First-principles data

compound, space group, case, theory, remark, result, measured
ScLaBiFeO6, "R3, rhombohedral", +0.8% (0001) biaxial strain, PBEsol, -, volume 12.9 Å³/atom, -
PbHgSeTe, "Pmm2, orthorhombic", -, PBE, without LO-TO splitting, highest zone-center phonon frequency 127 cm-1, -
Cd3Hg2S3Se2, "R3m, rhombohedral", -1.5% (0001) biaxial strain, PBE, -, "energy relative to the unstrained cell 3.347 meV/atom; mean in-plane stress, positive in tension -1.294 GPa", -
CaSnSe2, "R-3m, rhombohedral", "ε_biax = +2.25% in the (11-20) plane, all other strains zero", SevenNet-l3i5 (machine-learned potential), -, "energy relative to the unstrained cell 8.684 meV/atom; mean in-plane stress, positive in tension 2.113 GPa", -
Ti2Sn3O10, "Cmmm, orthorhombic", -, r2SCAN, -, mean electron effective mass 0.90 m_e, -
Cd4SSe3, "Cm, monoclinic", +2% axial strain in the [010] direction, RPBE, -, mean electron effective mass 0.09 m_e, -
Ni2CuSn, "Ama2, orthorhombic", -2.4% (001) biaxial strain, PBE, -, density of states within about 0.2 eV of the Fermi level 0.576 states/eV per atom, -
rock-salt VN, Fm-3m, -, LDA, -, density of states within about 0.2 eV of the Fermi level 0.769 states/eV per atom; mean Fermi velocity 4.645 10⁵ m/s; shear modulus (Hill average) 181.8 GPa; Young's modulus (Hill average) 467.7 GPa; elastic constant C11 745.6 GPa; elastic constant C12 173.9 GPa, "shear modulus = 142 GPa (NaCl type), Young's modulus = 380 GPa (cubic, 298 K); VN (Fm-3m): C11 = 533 GPa (film, line-focus acoustic microscopy); VN (cubic, Fm-3m): C12 = 121 GPa (epitaxial single-crystal film on MgO(001), 1.2 um thick, SAW velocity directional variation)"
SrCu2O3, "Cmmm, orthorhombic", under 4.5 GPa pressure, PET-OMat-S (machine-learned potential), -, lowest optical phonon at the zone centre (negative if imaginary) 109.7 cm⁻¹, -
Cs4BiNbCl12, "R-3m, rhombohedral", -, PBE, -, lattice constant a 7.747 Å; lattice constant c 38.27 Å; density 3.153 g/cm³; mean distance to the nearest neighbour 2.771 Å, -
Al2B3N5, "R3m, rhombohedral", +3% axial strain in the [0001] direction, PBEsol, -, "hole mass (harmonic mean over directions) 0.957 m_e; energy relative to the unstrained cell 14.76 meV/atom; uniaxial stress, positive in tension 20.45 GPa", -
CdZnAsCl, "R3m, rhombohedral", under 0.5 GPa pressure, PBEsol, -, volume 24.9 Å³/atom, -
PtNiGeSi, Pm, +1% biaxial strain in the (100) plane, r2SCAN+rVV10, -, density of states within about 0.2 eV of the Fermi level 0.261 states/eV per atom, -
HfZr3CN3, "P3m1, trigonal", shear strain of +2.25% between the [1-100] and [0001] directions, SevenNet-0 (machine-learned potential), -, energy relative to the unstrained cell 1.767 meV/atom; shear stress 2.024 GPa, -
PbSnO2, P4mm, -, rev-vdW-DF2, -, elastic constant C33 28.89 GPa; elastic constant C44 23.14 GPa; Poisson's ratio (Hill average) 0.268, -
Hf2Si2PI, "P4mm, tetragonal", -, PBEsol, -, lattice constant a 3.561 Å; lattice constant c 8.852 Å; density 8.448 g/cm³; mean distance to the nearest neighbour 2.659 Å; shortest distance from P to its first shell of neighbours 2.648 Å; longest distance from P to its first shell of neighbours 2.648 Å, -
Fe4CoNi3, P4mm, +1.2% biaxial strain in the (100) plane, PET-OMat-S (machine-learned potential), -, volume 11.4 Å³/atom, -
Na6STeCl2, C2, -, PBE, -, calculated smallest direct gap 2.166 eV, -
LaLuAl2O6, "I-42m, tetragonal", under 6 GPa pressure, PW91, -, calculated smallest direct gap 3.848 eV, -
KLaTi2O6, "P4/mmm, tetragonal", -, r2SCAN+rVV10, doubtful: it includes the strain energy of another functional's geometry, energy relative to the Amm2 order 19.20 meV/atom, -
Cd2Hg2S3Se, "P3m1, trigonal", -1% (10-10) biaxial strain, PBE, -, lowest optical phonon at the zone centre (negative if imaginary) 22.35 cm⁻¹, -
GeBi2Se2Te2, "R3m, rhombohedral", -, rev-vdW-DF2, -, density 7.168 g/cm³; mean distance to the nearest neighbour 2.925 Å; lattice constant a 4.236 Å; lattice constant c 40.41 Å; mean distance from the Bi site to its 6 nearest neighbours 3.070 Å, -
zinc-blende BeTe, -, -, PBE0@PBE, -, calculated band gap 3.34 eV, "band gap = 2.8 eV (zinc blende, 300 K, indirect, optical reflection)"
VFe2Al, Fm-3m, -, PET-OMat-S (machine-learned potential), without LO-TO splitting, highest zone-center phonon frequency 377 cm-1, -
YNbO2S2, "P-4m2, tetragonal", -, SevenNet-l3i5 (machine-learned potential), -, volume 16.7 Å³/atom, -
fcc Co, -, -, PBEsol, -, density of states within about 0.2 eV of the Fermi level 1.120 states/eV per atom; mean Fermi velocity 3.857 10⁵ m/s; spin polarisation near the Fermi level -73.16 %; shear modulus (Hill average) 120.4 GPa; Young's modulus (Hill average) 311.2 GPa; elastic constant C11 344.6 GPa, "Young's modulus = 199.7 GPa (β (fcc), 298 K), C11 = 225 GPa (298 K); Co (hcp (A3), P63/mmc): shear modulus = 79.92 GPa"
ZrTi3O8, "P1, triclinic", +1% (001) biaxial strain, PBE, -, volume 12.6 Å³/atom, -
spinel Y2CdS4, "Fd-3m, cubic", +1% (001) biaxial strain, r2SCAN, without LO-TO splitting, highest zone-center phonon frequency 331 cm-1, -
InF3, Pm-3m, -, LAK, doubtful: it includes the strain energy of another functional's geometry, formation energy -2.96 eV/atom, InF3 (R-3c): formation enthalpy = -1189.9 kJ/mol (298 K)
Na3Sb, Pmm2, +1.6% uniaxial strain along [010], SevenNet-l3i5 (machine-learned potential), -, volume 28.7 Å³/atom, unstrained Na3Sb (P63/mmc): volume = 29.48 Å³/atom (diffraction)
Ni2GeSi, "Pmn21, orthorhombic", +1% (001) biaxial strain, PBEsol, doubtful, energy relative to the unstrained cell 2.165 meV/atom, -
CoPtCu, I4mm, -, PBE, -, net magnetic moment 0.71 μB/atom, -